compound, symmetry, case, theory, remark, result, experiment
TiTaSb, #139, -, PBEsol+DMFT, -, largest long-lived d-shell local moment in the paramagnetic state 0.244 Bohr magnetons; max. instantaneous d moment 1.691 Bohr magnetons; mass enhancement m*/m 1.229, -
TiIrZn2, #216, "(110)-oriented surface, 6.5 Å slab", r²SCAN, doubtful: the cell's symmetry or starting geometry may have kept it from a lower structure, density of states N(E) averaged over approximately E_F ± 0.2 eV 0.761 states/eV per atom, -
La3Cu4P4O2, #139, "(101)-oriented surface, 3.9 Å slab", GGA-PBEsol, doubtful, workfunction 4.4 eV, -
Sr5Bi2O2, #123, "F-for-O substitution (F_O), sublattice concentration 1/8", r²SCAN, doubtful, calculated largest spacing between adjacent energy levels near the Fermi level 1.016 eV, -
CoAs2O6, P-31m, -, r2SCAN+rVV10, not the ground state, net spin moment 0.3 μB per atom, -
TaWCN, #187, "(11-20)-oriented surface, 5.8 Å slab", HISS, doubtful: it includes the strain energy of another functional's geometry, specific surface energy 3.7 J/m2, -
BeHgS2, Pmn21, "(010) surface, 22.9 Å film", HSE, -, calculated smallest direct gap 2.039 eV, -
BaCaIrZn6, P3m1, -, r²SCAN, -, formation enthalpy -0.2 eV per atom, -
α-copper(II) orthovanadate, -, "C-for-O substitution (C_O) (site 2 of 4), sublattice concentration 1/16", GGA-PBEsol, -, density of states N(E) averaged over approximately E_F ± 0.4 eV 0.281 states/eV per atom; degree of spin polarisation around E_F -32.19 %; total spin moment m_s of the cell 1.999 Bohr magnetons; maximum site-projected spin moment 0.487 Bohr magnetons, -
Zr5Pb3Se, #193, -, GGA-PBEsol, -, density of states N(E) averaged over approximately E_F ± 0.4 eV 0.519 states/eV per atom, -
La4Ir2Rh, #12, -, v2-sregTM, -, calculated band gap 0.0 eV, -
Ba2LaTaO6, #148, "Zr-for-La substitution (Zr_La), sublattice concentration 1/4", MACE-MPA-0 (machine-learned potential), -, energy of substitution 0.4 eV, -
chalcopyrite zinc tin diarsenide, -, "Se-for-Zn substitution (Se_Zn), sublattice concentration 1/10", HSE, -, calculated largest spacing between adjacent energy levels near the Fermi level 0.777 eV; calculated energy gap between occupied and unoccupied states 0.777 eV, undoped ZnSnAs2 (I-42d): band gap 0.59 eV (single crystal)
Nb2CSe2, #166, -, r2SCAN+rVV10, -, formation enthalpy -0.9 eV per atom, -
Zr3Ni2Si4, C2/m, "W substituting for Zr (13-fold site), 1 in 9", r²SCAN, -, a-axis lattice constant 9.747 Å; b lattice parameter 3.869 Å; unit-cell parameter c 7.600 Å; mean dopant-site bond length (CN = 13) 2.818 Å; volume change per atom -1.963 %, -
chalcopyrite CuInS2, I-42d, "Ru substituting for In, 1 in 8", r²SCAN, -, total spin moment m_s of the cell 1 Bohr magnetons; maximum site-projected spin moment 0.738 Bohr magnetons, -